DFT results

Formula	Symmetry	Case	Method	Remark	Result	experimental value
AlBN2	Pmc21	uniaxially strained by +3% along [100], zero transverse strain	PBEsol	doubtful	conduction-band effective mass 0.68 m_e	-
TiWMoHfO8	Pmmm	biaxially strained by +2% in the (100) plane, cell otherwise fixed	PBE	-	spin polarization P close to the Fermi level 34.97 %; largest atomic spin magnetic moment 1.467 μ_B; ΔE vs. the undeformed cell 12.78 meV atom⁻¹; mean in-plane normal stress in the tension-positive convention 8.707 GPa	-
Ni2GeSi	P21	+2.4% biaxial strain in the (001) plane	PBEsol	-	cell parameter a 4.696 Å; cell length b 4.634 Å; length of lattice vector c 4.451 Å; crystal density 7.480 g/cm3; average nearest-neighbour interatomic distance 2.376 Å; minimum first-shell distance around Si 2.348 Å	-
Ga2Al7P3As6	Cm	[100] axis strained uniaxially by -4.5%	GFN1-xTB (tight binding)	-	atomic volume 21.4 A^3/atom	-
YLaO3	P21/m	-	PBE	-	computed smallest valence-to-conduction band gap at the same k-point 4.144 eV	-
MoAs	P63/mmc	-	SevenNet-l3i5 (machine-learned potential)	-	ΔHf -0.15 eV/atom	-
Si2GeO6	C222	(001) plane strained biaxially by +2%	SevenNet-0+D3(BJ) (machine-learned potential)	-	ΔE vs. the undeformed cell 4.090 meV atom⁻¹; mean in-plane normal stress in the tension-positive convention 2.221 GPa	-
Ga4C	P-43m	-	SCAN	-	DOS within ~0.2 eV of EF 0.303 states/eV per atom	-
Al3GaO6	R3	(0001) plane strained biaxially by +1.5%	LDA	without LO-TO splitting	maximum zone-center phonon frequency (no LO-TO splitting) 715 cm⁻¹	-
NiCoO2	R-3m	on the lattice of PtCoO2	PBE	doubtful	DOS within ~0.2 eV of EF 0.805 states/eV per atom; spin polarization P close to the Fermi level -32.39 %	-
NbTi5N6	P-3m1	-	GFN1-xTB (tight binding)	-	atomic volume 8.6 A^3/atom	-
GaInSe3	P63/mmc	-	PBEsol	-	atomic volume 24.7 A^3/atom	-
RuZrSr2O6	I4/m	-	HSE06	-	computed band gap 0.00 eV	-
NbTiN2	P2/m	(001) plane strained biaxially by +1.6%	r2SCAN	-	atomic volume 10.4 A^3/atom	-
NiO	R-3m	-	CHGNet 0.3.0 (machine-learned potential)	-	atomic volume 9.4 A^3/atom	NiO (Fm-3m): volume = 9.08 Å³/atom (diffraction)
ZnHg2Te3	C2	-	r2SCAN	-	conduction-band effective mass 0.23 m_e	-